DFT-PBEsol run on Co1 Rh7 [Fm-3m, no. 225] (remark: not the ground state) finished: elastic stiffness c44 = 200.0 GPa, largest single-site spin moment (m_max) = 1.892 μB, Poisson's ratio (Voigt–Reuss–Hill average) = 0.260, longitudinal wave velocity of the polycrystalline aggregate = 6.318 km s⁻¹, S-wave velocity of the polycrystalline material = 3.600 km s⁻¹, Debye temperature Θ_D from the average sound velocity = 503.7 K
PET-OMat-S (machine-learned potential) run on Ge1 Mg1 O6 Sc2 [R-3, no. 148] finished: elastic stiffness c44 = 64.69 GPa, Poisson's ratio (Voigt–Reuss–Hill average) = 0.252, longitudinal wave velocity of the polycrystalline aggregate = 7.451 km s⁻¹, S-wave velocity of the polycrystalline material = 4.292 km s⁻¹, Debye temperature Θ_D from the average sound velocity = 637.4 K
PET-OMAD-S (machine-learned potential) run on BaRu2BGe2 [P4/mmm] finished: elastic stiffness c44 = 55.51 GPa, Poisson's ratio (Voigt–Reuss–Hill average) = 0.181, longitudinal wave velocity of the polycrystalline aggregate = 4.635 km s⁻¹, S-wave velocity of the polycrystalline material = 2.892 km s⁻¹, Debye temperature Θ_D from the average sound velocity = 364.7 K
PET-OMat-S (machine-learned potential) run on Co2 Mg1 Si2 Sr1 [P-3m1, no. 164] finished: elastic stiffness c44 = 43.64 GPa, Poisson's ratio (Voigt–Reuss–Hill average) = 0.224, longitudinal wave velocity of the polycrystalline aggregate = 5.711 km s⁻¹, S-wave velocity of the polycrystalline material = 3.406 km s⁻¹, Debye temperature Θ_D from the average sound velocity = 433.0 K
DFT-PBEsol run on Al1 Ga1 N1 P1 [P3m1, no. 156] finished: elastic stiffness c44 = 48.33 GPa, Poisson's ratio (Voigt–Reuss–Hill average) = 0.300, estimated Vickers hardness (empirical correlation) = 7.649 GPa, longitudinal wave velocity of the polycrystalline aggregate = 6.818 km s⁻¹, S-wave velocity of the polycrystalline material = 3.646 km s⁻¹, Debye temperature Θ_D from the average sound velocity = 486.9 K
PET-OMat-S (machine-learned potential) run on Cu1 Ir1 Ti4 [P4/mmm, no. 123] finished: elastic stiffness c44 = 98.09 GPa, Poisson's ratio (Voigt–Reuss–Hill average) = 0.293, longitudinal wave velocity of the polycrystalline aggregate = 5.406 km s⁻¹, S-wave velocity of the polycrystalline material = 2.927 km s⁻¹, Debye temperature Θ_D from the average sound velocity = 389.8 K
DFT-r2SCAN run on CsCl-type NiAl finished: elastic stiffness c44 = 135.7 GPa, Poisson's ratio (Voigt–Reuss–Hill average) = 0.302, longitudinal wave velocity of the polycrystalline aggregate = 7.003 km s⁻¹, S-wave velocity of the polycrystalline material = 3.732 km s⁻¹, Debye temperature Θ_D from the average sound velocity = 546.7 K [expt.: C44 112 GPa (B2, single crystal, 298 K), Poisson's ratio 0.313 (polycrystal, 295 K)]
PET-OMAD-S (machine-learned potential) run on Cd1 Se1 Te3 Zn3 [R3m, no. 160] finished: elastic stiffness c44 = 18.32 GPa, frequency of the highest optical mode at Γ in the computed cell = 185.6 cm^-1, Poisson's ratio (Voigt–Reuss–Hill average) = 0.314, longitudinal wave velocity of the polycrystalline aggregate = 3.673 km s⁻¹, S-wave velocity of the polycrystalline material = 1.912 km s⁻¹, Debye temperature Θ_D from the average sound velocity = 209.7 K
PET-OMat-S (machine-learned potential) run on Ca4 Cl1 I1 P2 [R-3m, no. 166] finished: elastic stiffness c44 = 15.51 GPa, Poisson's ratio (Voigt–Reuss–Hill average) = 0.247, longitudinal wave velocity of the polycrystalline aggregate = 4.588 km s⁻¹, S-wave velocity of the polycrystalline material = 2.659 km s⁻¹, Debye temperature Θ_D from the average sound velocity = 289.5 K
EAM (force field) run on Cu2 Ta3 [I4/mmm, no. 139] finished: elastic stiffness c44 = 66.96 GPa, Poisson's ratio (Voigt–Reuss–Hill average) = 0.349, longitudinal wave velocity of the polycrystalline aggregate = 3.607 km s⁻¹, S-wave velocity of the polycrystalline material = 1.739 km s⁻¹, Debye temperature Θ_D from the average sound velocity = 232.0 K
PET-MAD-S 1.6 (machine-learned potential) run on Ba4 Ge1 P1 [P4/mmm, no. 123] finished: elastic stiffness c44 = 8.62 GPa, Poisson's ratio (Voigt–Reuss–Hill average) = 0.311, longitudinal wave velocity of the polycrystalline aggregate = 3.169 km s⁻¹, S-wave velocity of the polycrystalline material = 1.658 km s⁻¹, Debye temperature Θ_D from the average sound velocity = 161.6 K
DFT-PBEsol run on Al1 Bi1 Cd1 S1 [R3m, no. 160] finished: elastic stiffness c44 = 16.21 GPa, Poisson's ratio (Voigt–Reuss–Hill average) = 0.325, longitudinal wave velocity of the polycrystalline aggregate = 3.618 km s⁻¹, S-wave velocity of the polycrystalline material = 1.842 km s⁻¹, Debye temperature Θ_D from the average sound velocity = 201.9 K
MACE-MPA-0 (machine-learned potential) run on Ag1 Cs2 I1 [R3m, no. 160] finished: elastic stiffness c44 = 4.53 GPa, Poisson's ratio (Voigt–Reuss–Hill average) = 0.291, longitudinal wave velocity of the polycrystalline aggregate = 1.804 km s⁻¹, S-wave velocity of the polycrystalline material = 0.979 km s⁻¹, Debye temperature Θ_D from the average sound velocity = 83.51 K
DFT-PBEsol run on Au3VSe4 [P-43m] finished: elastic stiffness c44 = 12.92 GPa, Poisson's ratio (Voigt–Reuss–Hill average) = 0.311, longitudinal wave velocity of the polycrystalline aggregate = 2.735 km s⁻¹, S-wave velocity of the polycrystalline material = 1.433 km s⁻¹, Debye temperature Θ_D from the average sound velocity = 160.6 K
MACE-MPA-0 (machine-learned potential) run on Ge1 Ru1 Ti1 [P-62m, no. 189] (remark: doubtful: it relaxed to a cell whose proportions differ from the given one's by over 8%) finished: elastic stiffness c44 = 80.14 GPa, Poisson's ratio (Voigt–Reuss–Hill average) = 0.353, longitudinal wave velocity of the polycrystalline aggregate = 5.673 km s⁻¹, S-wave velocity of the polycrystalline material = 2.705 km s⁻¹, Debye temperature Θ_D from the average sound velocity = 366.6 K
MACE-MPA-0+D3(BJ) (machine-learned potential) run on ScIn3Ga2N6 [P3m1] finished: elastic stiffness c44 = 38.88 GPa, Poisson's ratio (Voigt–Reuss–Hill average) = 0.324, longitudinal wave velocity of the polycrystalline aggregate = 5.674 km s⁻¹, S-wave velocity of the polycrystalline material = 2.893 km s⁻¹, Debye temperature Θ_D from the average sound velocity = 400.4 K
MACE-MPA-0 (machine-learned potential) run on Cu2 Pt1 Ti1 [P4mm, no. 99] finished: elastic stiffness c44 = 82.42 GPa, Poisson's ratio (Voigt–Reuss–Hill average) = 0.357, longitudinal wave velocity of the polycrystalline aggregate = 4.311 km s⁻¹, S-wave velocity of the polycrystalline material = 2.031 km s⁻¹, Debye temperature Θ_D from the average sound velocity = 281.4 K
PET-OMAD-S (machine-learned potential) run on Cu2 P2 Ti1 [P-3m1, no. 164] finished: elastic stiffness c44 = 53.45 GPa, Poisson's ratio (Voigt–Reuss–Hill average) = 0.320, longitudinal wave velocity of the polycrystalline aggregate = 6.270 km s⁻¹, S-wave velocity of the polycrystalline material = 3.226 km s⁻¹, Debye temperature Θ_D from the average sound velocity = 447.3 K
MACE-MPA-0 (machine-learned potential) run on Fe4 Pd5 [I4/mmm, no. 139] (remark: doubtful: the cell is unstable against strain in DFT) finished: elastic stiffness c44 = 95.39 GPa, Poisson's ratio (Voigt–Reuss–Hill average) = 0.323, longitudinal wave velocity of the polycrystalline aggregate = 5.040 km s⁻¹, S-wave velocity of the polycrystalline material = 2.579 km s⁻¹, Debye temperature Θ_D from the average sound velocity = 355.3 K
MACE-MPA-0 (machine-learned potential) run on TiMo2Nb3C3 [R3] finished: elastic stiffness c44 = 54.03 GPa, Poisson's ratio (Voigt–Reuss–Hill average) = 0.350, longitudinal wave velocity of the polycrystalline aggregate = 6.617 km s⁻¹, S-wave velocity of the polycrystalline material = 3.175 km s⁻¹, Debye temperature Θ_D from the average sound velocity = 449.3 K
SevenNet-0 (machine-learned potential) run on LiLuS2 [P-3m1] finished: elastic stiffness c44 = 3.92 GPa, Poisson's ratio (Voigt–Reuss–Hill average) = 0.368, longitudinal wave velocity of the polycrystalline aggregate = 3.509 km s⁻¹, S-wave velocity of the polycrystalline material = 1.604 km s⁻¹, Debye temperature Θ_D from the average sound velocity = 198.4 K
EAM (force field) run on Ni4Ag [R-3m] finished: elastic stiffness c44 = 34.69 GPa, Poisson's ratio (Voigt–Reuss–Hill average) = 0.337, longitudinal wave velocity of the polycrystalline aggregate = 4.499 km s⁻¹, S-wave velocity of the polycrystalline material = 2.232 km s⁻¹, Debye temperature Θ_D from the average sound velocity = 322.0 K
MACE-MPA-0 (machine-learned potential) run on Sc2GaAlN4 [I-4] finished: elastic stiffness c44 = 76.95 GPa, Poisson's ratio (Voigt–Reuss–Hill average) = 0.342, longitudinal wave velocity of the polycrystalline aggregate = 7.186 km s⁻¹, S-wave velocity of the polycrystalline material = 3.519 km s⁻¹, Debye temperature Θ_D from the average sound velocity = 502.8 K
PET-MAD-S 1.6 (machine-learned potential) run on Cs1 Se4 Tl1 Y2 [P-6m2, no. 187] finished: elastic stiffness c44 = 21.36 GPa, Poisson's ratio (Voigt–Reuss–Hill average) = 0.246, longitudinal wave velocity of the polycrystalline aggregate = 3.500 km s⁻¹, S-wave velocity of the polycrystalline material = 2.032 km s⁻¹, Debye temperature Θ_D from the average sound velocity = 214.0 K
PET-OMat-S (machine-learned potential) run on Cd4Hg2SSe5 [P3m1] finished: elastic stiffness c44 = 13.55 GPa, Poisson's ratio (Voigt–Reuss–Hill average) = 0.348, longitudinal wave velocity of the polycrystalline aggregate = 3.301 km s⁻¹, S-wave velocity of the polycrystalline material = 1.593 km s⁻¹, Debye temperature Θ_D from the average sound velocity = 172.4 K
DFT-PBEsol run on Be1 Hg6 Se5 Te2 [R3m, no. 160] finished: elastic stiffness c44 = 13.79 GPa, Poisson's ratio (Voigt–Reuss–Hill average) = 0.362, longitudinal wave velocity of the polycrystalline aggregate = 3.027 km s⁻¹, S-wave velocity of the polycrystalline material = 1.407 km s⁻¹, Debye temperature Θ_D from the average sound velocity = 154.3 K
SevenNet-0+D3(BJ) (machine-learned potential) run on Mg1 O6 S2 [R3, no. 146] finished: elastic stiffness c44 = 4.60 GPa, Poisson's ratio (Voigt–Reuss–Hill average) = 0.234
PET-OMat-S (machine-learned potential) run on La1 Ni1 Pt1 Si1 [R3m, no. 160] finished: elastic stiffness c44 = 14.01 GPa, Poisson's ratio (Voigt–Reuss–Hill average) = 0.384, longitudinal wave velocity of the polycrystalline aggregate = 3.934 km s⁻¹, S-wave velocity of the polycrystalline material = 1.710 km s⁻¹, Debye temperature Θ_D from the average sound velocity = 215.1 K
PET-OMAD-S (machine-learned potential) run on BaRhAl6 [P4/mmm] finished: elastic stiffness c44 = 43.60 GPa, Poisson's ratio (Voigt–Reuss–Hill average) = 0.265, longitudinal wave velocity of the polycrystalline aggregate = 5.421 km s⁻¹, S-wave velocity of the polycrystalline material = 3.064 km s⁻¹, Debye temperature Θ_D from the average sound velocity = 373.1 K
MACE-MPA-0 (machine-learned potential) run on Co2 Nb1 Ni1 [P4/mmm, no. 123] finished: elastic stiffness c44 = 147.4 GPa, Poisson's ratio (Voigt–Reuss–Hill average) = 0.288, longitudinal wave velocity of the polycrystalline aggregate = 6.727 km s⁻¹, S-wave velocity of the polycrystalline material = 3.673 km s⁻¹, Debye temperature Θ_D from the average sound velocity = 529.1 K
DFT-PBEsol run on reidite (ZrSiO4) [I41/a] finished: elastic stiffness c44 = 94.68 GPa, frequency of the highest optical mode at Γ in the computed cell = 875.0 cm^-1, Poisson's ratio (Voigt–Reuss–Hill average) = 0.304, longitudinal wave velocity of the polycrystalline aggregate = 8.678 km s⁻¹, S-wave velocity of the polycrystalline material = 4.608 km s⁻¹, Debye temperature Θ_D from the average sound velocity = 716.6 K [expt.: ZrSiO4 (I41/amd): Debye temperature 718 K (single crystal, from elastic constants, mean sound speed from measured single-crystal elastic constants); ZrSiO4 (phase not stated): Poisson's ratio 0.25 (298 K); ZrSiO4 (zircon, I41/amd): transverse speed of sound 4.828 km/s (single crystal, 298 K, Hill average from single-crystal elastic constants, ultrasonic pulse); ZrSiO4 (zircon, metamict): longitudinal speed of sound 8.308 km/s (single crystal, 298 K, metamict (radiation-damaged), Hill average from single-crystal elastic constants, ultrasonic pulse)]
PET-OMAD-S (machine-learned potential) run on Sc6AlSn [P4/mmm] finished: elastic stiffness c44 = 49.93 GPa, Poisson's ratio (Voigt–Reuss–Hill average) = 0.244, longitudinal wave velocity of the polycrystalline aggregate = 5.249 km s⁻¹, S-wave velocity of the polycrystalline material = 3.056 km s⁻¹, Debye temperature Θ_D from the average sound velocity = 363.5 K